Simulation summary

monoclinic Sb2AlGaN4 [Pm]; DFT (PBE); crystal density: 5.471 g/cm³; average nearest-neighbor distance: 1.972 Å; lattice parameter a: 5.633 Å; unit-cell edge length b: 3.257 Å; lattice parameter c: 13.17 Å; conventional-cell β: 95.56 degrees
cubic ZrHf3N4 [Pm-3m]; DFT (PBEsol); crystal density: 12.39 g/cm³; average nearest-neighbor distance: 2.253 Å; lattice parameter a: 4.506 Å; average Zr-site bond length (6 nearest neighbors): 2.253 Å
rhombohedral Ga5PbP4 [R3m]; DFT-LDA; crystal density: 5.333 g/cm³; average nearest-neighbor distance: 2.365 Å; lattice parameter a: 3.845 Å; lattice parameter c: 49.59 Å; average Pb-site bond length (4 nearest neighbors): 2.657 Å
orthorhombic ZrTeO5 [Amm2]; DFT (PBEsol); crystal density: 4.899 g/cm³; average nearest-neighbor distance: 1.920 Å; lattice parameter a: 3.868 Å; unit-cell edge length b: 3.908 Å; lattice parameter c: 13.40 Å; average Te-site bond length (6 nearest neighbors): 1.943 Å
tetragonal Ni3PtPd3Fe [P-4m2]; DFT (PBEsol); crystal density: 12.11 g/cm³; average nearest-neighbor distance: 2.556 Å; lattice parameter a: 3.725 Å; lattice parameter c: 7.375 Å; average Pd-site bond length (12 nearest neighbors): 2.647 Å
tetragonal Ge2Zn3As2O2 [I4/mmm]; DFT (PBEsol); crystal density: 6.306 g/cm³; average nearest-neighbor distance: 2.330 Å; lattice parameter a: 3.969 Å; lattice parameter c: 17.50 Å; average Ge-site bond length (4 nearest neighbors): 2.435 Å
hexagonal close-packed tin; rev-vdW-DF2; crystal density: 7.217 g/cm³; average nearest-neighbor distance: 3.344 Å; lattice parameter a: 3.344 Å; lattice parameter c: 5.642 Å; minimum nearest-neighbour distance for Sn: 3.344 Å [experiment: Sn (body-centred tetragonal, I41/amd): density 7.28 g/cm³]
cubic TiHfSrBaO6 [F-43m], ε_biax = +1.2% in the (110) plane; DFT (PBE); crystal density: 6.599 g/cm³; average nearest-neighbor distance: 2.173 Å; d_min(O–first shell): 1.970 Å; longest O–neighbour distance in the first coordination sphere: 2.151 Å; out-of-plane strain ε⊥ for the (110) orientation: -0.815 %
cubic NiW3 [Pm-3m]; DFT (PBE); crystal density: 17.02 g/cm³; average nearest-neighbor distance: 2.761 Å; lattice parameter a: 3.905 Å; average W-site bond length (12 nearest neighbors): 2.761 Å
trigonal BiMgCsH6 [P3m1]; DFT (r2SCAN); crystal density: 3.450 g/cm³; average nearest-neighbor distance: 1.942 Å; lattice parameter a: 6.672 Å; lattice parameter c: 4.647 Å; average Cs-site bond length (12 nearest neighbors): 3.246 Å
orthorhombic calcium orthostannate (Ca2SnO4) [Pbam]; DFT (PBE); crystal density: 4.623 g/cm³; average nearest-neighbor distance: 2.183 Å; lattice parameter a: 5.803 Å; unit-cell edge length b: 9.837 Å; lattice parameter c: 3.308 Å; average Ca-site bond length (6 nearest neighbors): 2.406 Å [experiment: a = 5.75, b = 9.699, c = 3.266 Å (orthorhombic Pb2PtO4-type, powder XRD, on the paper's own axes)]
cubic SnNiC [F-43m]; DFT (PBEsol); crystal density: 7.545 g/cm³; average nearest-neighbor distance: 2.383 Å; lattice parameter a: 5.504 Å; average Sn-site bond length (4 nearest neighbors): 2.383 Å